{"compound": "Fe2Mn5", "space_group": "C2/c, #15", "method": "r2SCAN+DMFT at 600 K with a fixed double counting, paramagnetic, with an assumed rate for phonons", "DMFT-calculated specific electrical resistance at 600 K [μΩ cm]": 100, "DFT+DMFT thermopower S(600 K) [uV/K]": 0.0}
{"compound": "PdPtS2", "space_group": "Pmmm, #47", "system": "temperature: 300", "method": "HSE06 hybrid DFT", "lattice thermal conductivity (LTC) along the highest-LTC direction, HSE06-BTE, 300 K [W m-1 K-1]": 87.59, "Tr(κL)/3 of the isotope-pure crystal at 300 K from the phonon Boltzmann equation with HSE06 [W m-1 K-1]": 74.08, "four-phonon scattering fraction for heat-carrying phonons at 300 K (BTE, HSE06) [%]": 8.0, "MFP below which phonons contribute 50% of κ_lat at 300 K (HSE06, BTE) [nm]": 182.4, "300 K lattice thermal conductivity (LTC) along a from the Peierls–Boltzmann equation using HSE06 [W m-1 K-1]": 57.32, "κ_lat along the b axis at 300 K from the phonon Boltzmann equation in HSE06 [W m-1 K-1]": 87.59}
{"compound": "(100) ScV4C4H surface", "space_group": "I4/m, #87", "method": "r2SCAN meta-GGA", "surface energy σ [J/m2]": 1.98}
{"compound": "Hf18Li5MgN24", "space_group": "P-3m1, #164", "method": "r2SCAN, from the optical spectrum", "ħω_p (Drude) [eV]": 5.41}
{"compound": "CdGa2SiN4", "space_group": "Pmn21", "method": "HSE06 hybrid DFT", "calculated band gap [eV]": 3.25}
{"compound": "H4ScTi", "space_group": "P4/mmm, #123", "method": "r2SCAN+rVV10", "current spin polarization P (majority minus minority) [%]": 0.00, "square root of the Fermi-surface average of v_F² [10⁵ m/s]": 3.19, "minimum plasma frequency over all directions [eV]": 1.32, "ρλ figure of merit [10⁻¹⁶ Ω m²]": 72.9, "ρλ along the best axis [10⁻¹⁶ Ω m²]": 51.1, "ρ × λ (worst-case axis) [10⁻¹⁶ Ω m²]": 92.6}
{"compound": "Cu5K3Se5", "space_group": "C222_1, #20", "method": "r2SCAN+rVV10", "rigidity modulus [GPa]": 14, "elastic modulus (E) [GPa]": 36}
{"compound": "(0001) BSc2SeSi surface", "space_group": "P-6m2, #187", "method": "r2SCAN meta-GGA", "E_vac − EF [eV]": 5.14}
{"compound": "OF2", "space_group": "Aea2", "method": "PBE0", "calculated minimum direct band gap [eV]": 7.14, "theoretical density [g/cm3]": 1.46, "decomposition energy ΔEd (compound minus competing phases) [meV/atom]": 75}
{"compound": "Cu2GeO3", "space_group": "C2221", "method": "HSE06 hybrid DFT", "calculated band gap [eV]": 2.61}
{"compound": "Ga2GeP4Zn", "space_group": "I-42m, #121", "method": "HSE06 hybrid DFT", "calculated minimum direct band gap [eV]": 2.14}
{"compound": "Ga2AlO4", "space_group": "C2/m", "system": "(10-1) surface", "method": "r2SCAN meta-GGA", "surface energy σ [J/m2]": 1.02}
{"compound": "AlRh2O6", "space_group": "P42/mnm", "method": "r2SCAN meta-GGA", "mean atomic volume [Å³ per atom]": 9.9}
{"compound": "C4LaSr", "space_group": "P2/c, #13", "method": "r2SCAN meta-GGA", "theoretical density [g/cm3]": 4.21, "cohesive energy per atom [eV/atom]": 6.22, "density of states at the Fermi level [per eV per atom]": 0.28}
{"compound": "O2Si", "space_group": "I-42d, #122", "method": "HSE06 hybrid DFT", "calculated minimum direct band gap [eV]": 7.72, "measured": "O2Si (P42/mnm): optical gap 8.75 eV (single crystal, 290 K, optical absorption threshold)"}
{"compound": "Na2CdSnTe4", "space_group": "I-42m", "method": "HSE06+D3", "calculated band gap [eV]": 1.47}